compound  symmetry  case  theory  remark  volume [Å³ per atom]  experiment
tetragonal magnesium mercury sulfide MgHgS2  P-4m2, tetragonal  (001) in-plane biaxial strain of +2%  DFT (PBEsol)  -  24.0  -
Zn2SSe  P3m1  -1.5% biaxial strain in the (0001) plane  PBE+D3(BJ)  -  20.5  -
AlB2-type MgB2  -  uniaxial strain ε = +1.6% along [0001]  CHGNet 0.3.0 (machine-learned potential)  -  9.7  unstrained MgB2 (P6/mmm): volume 9.68 Å³/atom (diffraction)
cubic beryllium telluride BeTe  F-43m, cubic  -  PET-OMat-S (machine-learned potential)  -  22.7  -
Pt2Mo-type VNi2  -  -  DFT-LDA  -  10.7  volume 11.57 Å³/atom (diffraction)
Heusler TiPd2Al  -  -  DFT-LDA  -  14.3  -
hexagonal niobium ruthenium carbide Nb2RuC  P63/mmc, hexagonal  -  MACE-MPA-0 (machine-learned potential)  -  14.1  -
trigonal tantalum niobium silicide TaNbSi  P3m1, trigonal  -  PET-OMAD-S (machine-learned potential)  -  17.3  -
wurtzite SiC  -  (0001) in-plane biaxial strain of +2%  SevenNet-l3i5 (machine-learned potential)  -  10.8  unstrained SiC (P63mc): volume 10.34 Å³/atom (diffraction)
rhombohedral RbO3Cl  R3m, rhombohedral  -  MACE-MPA-0+D3(BJ) (machine-learned potential)  doubtful: it relaxed to a cell whose proportions differ from the given one's by over 8%  18.9  volume 17.51 Å³/atom (diffraction)
trigonal strontium cadmium antimonide SrCd2Sb2  P-3m1, trigonal  -  PET-MAD-S 1.6 (machine-learned potential)  -  30.7  volume 30.04 Å³/atom (diffraction)
β1-Ni3Si  -  uniaxial strain ε = -2.4% along [110]  DFT (PBE)  -  10.6  -